Computed values

[r2SCAN+U] double perovskite Ca2MnWO6: largest spin moment within a sphere = 4.20 μB, best other order less best altermagnet = -2.1 meV per magnetic atom [experiment: ordered moment = 4.91 μB (for Mn, 1.9 K, neutron powder diffraction)]
[r2SCAN+U] CsKNp2O7 (space group P4/mmm, #123): largest spin moment within a sphere = 0.99 μB